First-principles data

Q: What does LAK give for Al3BAs3Sb (space group Amm2)?
A: The hole conductivity effective mass (directional harmonic mean) is 0.249 m₀.

Task: estimate the PBEsol+DMFT result for TiZr3Co4 (space group Pmmm).
Answer: max. long-lived d moment (PM state) 0.392 Bohr magnetons, max. instantaneous d moment 1.611 Bohr magnetons and QP mass enhancement 1.496

Q: What does DFT-r2SCAN give for TaRhGa (space group Pnma) (constrained to the ScRhGa lattice)?
A: The calculated VBM–CBM gap is 0.00 eV.

Task: estimate the DFT-HSE06 result for GaInAl2N4 (space group C2/m).
Answer: cell length a 9.988 Å, lattice constant b 2.992 Å, c-axis lattice parameter 5.222 Å, mass per unit volume 6.362 g/cc, mean nearest-neighbour distance 2.052 Å and conventional unit-cell parameter β 99.92 degrees

Experimentally, ZnS (P63mc) has a band gap of 3.83 eV (8H).
Q: What does DFT-HSE06 give for 8H-ZnS?
A: The calculated min. direct gap is 3.323 eV.

Task: estimate the DFT-r2SCAN result for TlAlPo2 (space group I4/mcm) (+3% biaxial strain parallel to (001)).
Answer: strong-absorption onset (α = 10 μm⁻¹) 1.740 eV, optical reflectivity at a wavelength of 589 nm 37.69 %, real refractive index (589 nm) 4.042, k at 589 nm 0.724, real refractive index (193 nm) 1.174 and k at 193 nm 2.226

Q: What does DFT-PBEsol give for MgZn5Se2Te4 (space group P3m1) (-2.4% biaxial strain parallel to (0001))?
A: The hole conductivity effective mass (directional harmonic mean) is 0.285 m₀, the ΔE vs. the undeformed cell is 10.40 meV per atom and the direction-averaged in-plane stress σip (positive for tension) is -2.598 GPa.

Task: estimate the PET-OMAD-S (machine-learned potential) result for RuAsSe (space group P2_1).
Answer: lowest zone-center optical phonon frequency (negative if imaginary) 104.6 cm-1

Task: estimate the DFT-PBEsol result for 6H-Ba4Ta2O9 (space group P6_3/m).
Answer: total (electronic + ionic) dielectric constant 18.0

Q: What does DFT (LDA) give for UMn2Ge2 (space group I4/mmm)?
A: The electronic density of states near the Fermi level (within about 0.2 eV) is 2.018 states/eV per atom, the spin polarisation near the Fermi level is 34.17 % and the maximum spin magnetic moment on a single atom is 1.482 Bohr magnetons.

Task: estimate the OFR2 result for NbMoWReSe8 (space group Pmm2) (remark: doubtful: it includes the strain energy of another functional's geometry).
Answer: ΔHf -0.62 eV atom⁻¹

Experimentally, unstrained Pb4Ga4GeS12 (P-421c) has a volume of 23.43 Å³/atom (293 K, diffraction).
Task: estimate the PET-OMAD-S (machine-learned potential) result for Pb4Ga4GeS12 (space group P-42_1c) (+1.2% biaxial strain parallel to (001)).
Answer: average volume per atom 23.3 Å³/atom